C6H8Cl2N4O8 (P21/c): theory against experiment

Volume. In the lab it is 10.38 Å³/atom (223 K, diffraction). Calculations give 9.78 Å³/atom with r2SCAN+rVV10.